* PdCo₄ in C2/m: DFT (PBEsol) net magnetic moment μ 1.39 μB/atom
* beta-BiNbO₄, (010) biaxial strain, ε = +1%: PET-OMat-S (machine-learned potential) strain energy E_s 1.252 meV per atom, avg. in-plane stress (+ = tension) 1.405 GPa
* RhGe₂ in Fm-3m: HSE06 hybrid DFT ΔE_f -0.41 eV per atom
* CrRuCo₄Al₂ in R-3m: SevenNet-0 (machine-learned potential) bulk modulus B 217 GPa
* CsPbH in P2₁/m, at the lattice parameters of CsSnH: HSE06 hybrid DFT theoretical energy band gap 0.92 eV
* double perovskite Ba₂CoWO₆: r2SCAN meta-GGA D(E) averaged from about 0.2 eV below to about 0.2 eV above E_F 0.503 states/eV per atom, spin polarization near E_F -100 %, highest spin moment of any atom 2.692 μ_B [lab value: ordered moment = 2 μB (for Co, at 2 K, by neutron diffraction, on a powder)]
* W₆PtNi in P4/mmm: DFT-LDA theoretical energy band gap 0.00 eV
* AuCdAlTe3 in Cm: HSE06 hybrid DFT theoretical direct band gap 0.747 eV
* TlRbLi₂Te₂ in P4mm: DFT-LDA stiffness matrix element C11 40.63 GPa, stiffness matrix element C12 7.33 GPa, stiffness matrix element C13 15.24 GPa, stiffness matrix element C33 22.72 GPa, stiffness matrix element C44 -1.41 GPa
* Zn3N2 in P-3m1: DFT-LDA ΔE_f 0.07 eV per atom [lab value: Zn3N2 (cubic D5_3 type, Ia-3): formation enthalpy = -22.2 kJ/mol, or -0.046 eV/atom (298 K)]
* K2Ag2CuPdS4 in Cm: r2SCAN meta-GGA (remark: doubtful: the cell's symmetry or starting geometry may have kept it from a lower structure) D(E) averaged from about 0.2 eV below to about 0.2 eV above E_F 0.279 states/eV per atom
* B2 PuTe: DFT (PBEsol) bulk modulus B 67 GPa [lab value: PuTe (Fm-3m): bulk modulus = 34 GPa (high-pressure X-ray diffraction)]
* MgCd₂Zn₄Te₇ in R3m, P = 2 GPa: DFT (PBEsol) harmonic average of the effective mass of holes over crystal directions 0.250 m_e
* Au₂Cu₃NiGa₂ in Amm2: DFT (PBEsol) minimum optical phonon frequency ω_min at the Γ point (imaginary modes negative) 29.55 1/cm
* Pb₂Sn₂MgS₅ in R3m: DFT (PBEsol) ΔE_f -0.66 eV per atom
* BaMgZnBi₂ in Cmc2₁: MACE-MPA-0 (machine-learned potential) mean atomic volume 31.8 Å³/atom
* ordered Sn₀.₅Ge₀.₅As in I-42d: r2SCAN meta-GGA (remark: doubtful: it relaxed to a cell whose proportions differ from the given one's by over 8%) ΔE_f 0.16 eV per atom
* Ni₂CuGa in P4/mmm: TPSS (remark: doubtful) average v_F 3.914 10⁵ m/s
* AuZn3 in Pmm2: AM05 mean atomic volume 14.4 Å³/atom [lab value: AuZn3 (Pm-3n): volume = 15.43 Å³/atom (diffraction)]
* WTiSi₃C₅ in P3m1: DFT (PBEsol) D(E) averaged from about 0.2 eV below to about 0.2 eV above E_F 0.343 states/eV per atom
* Hf₂CTe in P6₃/mmc: PET-MAD-S 1.6 (machine-learned potential) bulk modulus B 140 GPa
* PbTiAs₂O₈ in C2/m: HSE06 hybrid DFT mean atomic volume 14.3 Å³/atom
* Ti2TaMoC3 in P-1, P-1 order with 60% unlike pairs: HSE06 hybrid DFT D(E) averaged from about 0.4 eV below to about 0.4 eV above E_F 0.311 states/eV per atom
* Pb3Zn2STe4 in R3m, at 6 GPa: HSE06 hybrid DFT theoretical energy band gap 0.00 eV